Calculated properties

Compound	Symmetry	System	lab value	Method	Remark	net magnetization [μB/atom]
FeSn	Cmmm	-	-	DFT (r2SCAN)	-	1.20
NbRuMo₄	Cmm2	-	-	vdW-DF-cx	-	0.06
CdHg₂Mn₂O₅	R3m	-	-	SCAN+rVV10	-	0.95
TiAlO₃	R3̄	+0.5% biaxial strain in the (0001) plane	-	DFT (PBEsol)	-	0.20
VRh	Pm3̄m	-	-	DFT (PBEsol)	-	0.80
PdFeOTe	P4/nmm	-	-	DFT (PBEsol)	-	0.77
L12 MnNi₃	Pm3̄m	-2% uniaxial strain along [001]	unstrained MnNi3 (Cu3Au type (L1_2), Pm-3m): saturation moment per atom 1.02 μB	HISS	doubtful: the run may have ended in a false, metastable or unconverged electronic or spin state	1.48
Mn₃ZnN antiperovskite	-	-	-	mBEEF	-	2.05
C38-type manganese aluminum germanide	-	+2% biaxial strain in the (110) plane	unstrained MnAlGe (Cu2Sb type, P4/nmm): saturation moment per atom 0.567 μB	DFT (PBEsol)	-	0.63
CrFe₂Pd₂	I4/mmm	at 1.5 GPa	-	DFT (PBEsol)	doubtful	0.67
TiFe₄Au	F4̄3m	-	-	r²SCAN+rVV10	doubtful	1.48
Fe₂CoGe	P4/mmm	-	Fe2CoGe (F-43m): saturation moment per atom 1.25 μB (polycrystal, 5 K, SQUID magnetometry at 5 T)	DFT (r2SCAN)	-	1.82
copper(II) metavanadate	P1̄	-	-	PBEsol+U+SOC	-	0.11
Ce₂O₂S	P3̄m1	-	-	hybrid DFT (HSE06)	-	0.40
Co₂NiAl	P4/mmm	at 3 GPa	-	DFT (PBEsol)	-	0.69
HfVSi₂O₇	C2	-	-	DFT (r2SCAN)	-	0.27